DFT results

Task: estimate the PBEsol result for Ag2TeSeS (Cm).
Answer: mean atomic volume 24.3 Å³/atom

Task: estimate the r2SCAN result for YAgAl4Ge2 (R-3m).
Answer: mean atomic volume 19.8 Å³/atom

Q: What does r2SCAN give for LaFe2PN (Cmcm)?
A: The mean atomic volume is 13.4 Å³/atom.

Q: What does r2SCAN give for Li2RaSnSe4 (I-42m)?
A: The mean atomic volume is 28.3 Å³/atom.

Q: What does r2SCAN give for Ba3Au4Cu2 (C2/m)?
A: The mean atomic volume is 27.2 Å³/atom.

Task: estimate the r2SCAN result for Pt3Al4 (C2/m).
Answer: mean atomic volume 15.5 Å³/atom

Task: estimate the SOGGA result for ordered TiMnCoSn0.25Ge0.75 (P-43m).
Answer: mean atomic volume 12.2 Å³/atom

Q: What does r2SCAN give for ordered In0.5Ga0.5Sb (P3m1)?
A: The mean atomic volume is 32.1 Å³/atom.

Task: estimate the r²SCAN+SOC result for ordered Ta0.75Nb0.25AsSe (C2).
Answer: mean atomic volume 19.0 Å³/atom

Task: estimate the PBEsol result for La4AgIn (P4/mmm).
Answer: mean atomic volume 29.3 Å³/atom

Task: estimate the PET-MAD-S 1.6 (machine-learned potential) result for ordered Sc4SnSe1.5S1.5 (C2/m).
Answer: mean atomic volume 20.7 Å³/atom

Task: estimate the PET-OMat-S (machine-learned potential) result for MnPt2Zn8 (Immm) (remark: not the ground state).
Answer: mean atomic volume 14.9 Å³/atom

Q: What does r2SCAN give for ordered Ba0.75Sr0.25O (Cmmm)?
A: The mean atomic volume is 20.3 Å³/atom.

Q: What does r2SCAN give for In4Al4As5PSb2 (P1)?
A: The mean atomic volume is 26.6 Å³/atom.

Q: What does PBEsol give for hexagonal lanthanum chloride (P63/m)?
A: The mean atomic volume is 25.7 Å³/atom.

Q: What does PET-OMat-S (machine-learned potential) give for Mg2Au3Bi (P4/mmm)?
A: The mean atomic volume is 20.2 Å³/atom.

Task: estimate the PBEsol result for MnP-type platinum silicide.
Answer: mean atomic volume 14.9 Å³/atom
Measurements on it find a volume of 14.95 Å³/atom (diffraction).

Task: estimate the PET-OMat-S (machine-learned potential) result for CeCoGe3 (I4mm).
Answer: mean atomic volume 18.2 Å³/atom
Experimentally, it has a volume of 18.34 Å³/atom (diffraction).

Q: What does PET-OMat-S (machine-learned potential) give for FeRu2B3 (R32)?
A: The mean atomic volume is 9.5 Å³/atom.

Task: estimate the r2SCAN result for YSc4 (I4/mmm).
Answer: mean atomic volume 26.6 Å³/atom

Task: estimate the PBEsol result for ScZrPtPd (F-43m).
Answer: mean atomic volume 17.8 Å³/atom

Q: What does HSE06 give for Cs2TlVSe4 (I-42m)?
A: The mean atomic volume is 36.7 Å³/atom.

Task: estimate the PET-OMAD-S (machine-learned potential) result for Y2Pd12BiSb (I4/mmm).
Answer: mean atomic volume 16.5 Å³/atom

Q: What does SevenNet-0 (machine-learned potential) give for BaMn2C2 (I4/mmm)?
A: The mean atomic volume is 14.5 Å³/atom.

Q: What does MACE-MPA-0 (machine-learned potential) give for Ca2LaZn2Ga2 (R-3m)?
A: The mean atomic volume is 26.1 Å³/atom.

Task: estimate the r²SCAN+D4 result for CdZn2O3 (I-4m2).
Answer: mean atomic volume 13.0 Å³/atom

Task: estimate the r2SCAN result for CaTi2O5 (P-1).
Answer: mean atomic volume 12.4 Å³/atom

Task: estimate the r2SCAN result for K2Sr2STe2 (Immm).
Answer: mean atomic volume 36.9 Å³/atom

Task: estimate the r2SCAN result for Ta3V3Pt2 (R32).
Answer: mean atomic volume 15.6 Å³/atom

Task: estimate the HSE06 result for HfZr2SnO8 (P-42m).
Answer: mean atomic volume 11.1 Å³/atom

Task: estimate the r2SCAN result for ZnCdHg6Te8 (Pm).
Answer: mean atomic volume 34.6 Å³/atom

Q: What does SCAN give for Ba2NiSbO6 (Fm-3m)?
A: The mean atomic volume is 12.8 Å³/atom.